DFT results

| compound | symmetry | case | experimental value | method | remark | result |
|---|---|---|---|---|---|---|
| Cd2NF | I41/amd | - | - | PBEsol | - | volume 14.6 Å³/atom |
| Sr₂PdAg | No. 123 | - | - | r2SCAN | - | DOS within ~0.2 eV of EF 0.484 states/eV per atom; avg. Fermi velocity vF 5.870 10⁵ m/s |
| K₂Cu₃Br₅ | No. 12 | - | - | SevenNet-l3i5+D3(BJ) (machine-learned potential) | - | lowest zone-center optical phonon frequency (negative if imaginary) -46.30 cm⁻¹ |
| Co₃CuAl₄ | No. 10 | ε_[001] = +2.4%, uniaxial | - | PET-OMat-S (machine-learned potential) | - | elastic strain energy 4.474 meV/atom; σ (uniaxial, tension positive) 4.854 GPa |
| ZrTiSi | No. 129 | - | - | HISS | - | calculated band gap 0.00 eV |
| MgNbCo₂ | No. 225 | - | - | WC | - | volume 13.4 Å³/atom |
| Mn2Ga2Si | P-3m1 | spins alternating (11-20) planes | - | mBEEF | - | DOS within ~0.4 eV of EF 0.557 states/eV per atom; maximum atom-resolved spin moment 2.615 Bohr magnetons |
| Ga₇PAs₆ | No. 160 | - | - | rev-vdW-DF2 | - | average electron effective mass 0.03 m_e |
| V₃Co₄Ge₄ | No. 71 | - | - | PET-OMat-S (machine-learned potential) | - | lowest zone-center optical phonon frequency (negative if imaginary) -63.78 cm⁻¹ |
| Sc2MoO6 | I-42m | - | - | HSE06+BSE | - | Eb (lowest direct exciton) 1.259 eV; E_opt (first bright exciton) 4.155 eV; refractive index at λ = 589 nm from the Bethe–Salpeter equation 2.193 |
| BaGeTeO₆ | No. 188 | - | - | r2SCAN | - | formation enthalpy -2.03 eV atom⁻¹ |
| TiCo2Sn | P4/mmm | - | TiCo2Sn (L2_1 Heusler, Fm-3m): saturation moment per atom 0.5 μB | PBEsol+SOC | - | net magnetic moment μ 0.39 μB/atom |
| RuCo₃Pt₂Ni₂ | No. 115 | at 4 gigapascals | - | PBEsol | - | lattice constant a 3.623 Å; unit-cell edge length c 7.209 Å; crystal density 13.78 g/cm³; mean NN distance 2.534 Å; Ru-site bond length averaged over the 12 nearest neighbours 2.577 Å |
| HfZrVS₆ | No. 146 | cell parameters taken from HfZrVSe₆ | - | SCAN+rVV10 | - | net magnetic moment μ 0.11 μB/atom |
| Zn₂SnSiO₆ | No. 146 | - | - | HSE06 | - | crystal density 6.348 g/cm³; mean NN distance 1.861 Å; lattice constant a 5.055 Å; unit-cell edge length c 13.25 Å; Sn-site bond length averaged over the 6 nearest neighbours 2.062 Å |
| CsCaSbCl₆ | No. 149 | under biaxial strain of +1% in the (0001) plane | - | MACE-MPA-0 (machine-learned potential) | - | elastic strain energy 0.622 meV/atom; mean in-plane stress (negative in compression) 0.250 GPa |
| La₄Ti₃O₁₂ | No. 148 | +1.6% biaxial strain in (0001), no Poisson relaxation | unstrained La4Ti3O12 (R-3): band gap 3.95 eV (powder, diffuse reflectance onset) | GW (G0W0 from HSE06) | - | calculated smallest direct gap 4.901 eV |
| MgRh₄Ga₃ | No. 166 | at 8 gigapascals | - | PBEsol | - | volume 13.1 Å³/atom |
| InAl₂ | No. 164 | -3% biaxial strain in (0001), no Poisson relaxation | - | PBEsol | - | DOS within ~0.2 eV of EF 0.404 states/eV per atom; avg. Fermi velocity vF 12.94 10⁵ m/s; elastic strain energy 20.26 meV/atom; mean in-plane stress (negative in compression) -5.773 GPa |
| HfZrIr₂Co₂Pb₂ | No. 115 | - | - | PBEsol+DMFT | - | max. long-lived d moment (PM state) 1.071 Bohr magnetons; largest instantaneous d-electron local moment 1.601 Bohr magnetons |
| ordered Cd₀.₆Zn₀.₄Se | No. 44 | - | Cd0.6Zn0.4Se (alloy, hexagonal wurtzite, P63mc): band gap 2.2 eV (film, 300 K, optical transmission) | WC | - | calculated smallest direct gap 0.602 eV |
| C2H5N7O4 | P21/c | at 0.5 GPa | C2H5N7O4 (P21/c) at ambient pressure: volume 9.37 Å³/atom (153 K, diffraction) | CHGNet 0.3.0+D3(BJ) (machine-learned potential) | doubtful: it relaxed to a cell whose proportions differ from the given one's by over 8% | volume 9.1 Å³/atom |
| Sr₃SiO | No. 74 | - | Sr3SiO (Pnma): optical gap 0.84 eV (from a Tauc plot for a direct gap, at room temperature, by diffuse reflectance, on a pressed powder) | HSE06 | - | calculated band gap 0.62 eV |
| Sr₆IrO | No. 162 | ε_[0001] = -0.8%, uniaxial | - | vdW-DF3-opt2 | - | calculated band gap 0.00 eV |
| TiVRh | P2/c | at 5 GPa | - | TM | - | DOS within ~0.4 eV of EF 1.003 states/eV per atom |
| PtNi₄ | No. 71 | - | - | EAM (force field) | - | lowest zone-center optical phonon frequency (negative if imaginary) 82.21 cm⁻¹ |
| CCl3F3Si | C2/m | at 6 GPa | - | HSE06+D3 | - | calculated smallest direct gap 7.630 eV |
| BaSr₃Zr₄O₁₂ | No. 111 | under biaxial strain of -0.5% in the (001) plane | - | r2SCAN | - | average electron effective mass 0.68 m_e |
| NiZrO₃ | No. 148 | cell parameters taken from NiTiO₃ | - | r2SCAN | - | net magnetic moment μ 0.40 μB/atom |
| Ta4Co3Ir3Al6 | Fmm2 | Fmm2 order with 50% unlike pairs | - | PET-OMat-S (machine-learned potential) | - | total energy minus that of the Fmm2 configuration in which 75% of pairs are unlike -1.353 meV/atom |
| Pt₅AgSi | No. 123 | - | - | PBEsol | - | K0 231 GPa |
| Cu₂ZnSiS₂Se₂ | No. 42 | at 8 gigapascals | - | GW (G0W0 from HSE06) | - | calculated smallest direct gap 2.443 eV |